Calculated properties

At the HSE06+D3 level, Zn2TeSe (P-4m2, tetragonal) shows a calculated band gap of 2.03 eV. In the lab, ZnSe0.5Te0.5 (alloy, F-43m) shows a band gap of 2.3 eV. According to HSE06+D3, Ag2CdSiS4 (I-42m, tetragonal) has a calculated band gap of 2.22 eV. Experimentally, Ag2CdSiS4 (Pmn21) has a band gap of 2.56 eV (powder, diffuse reflectance).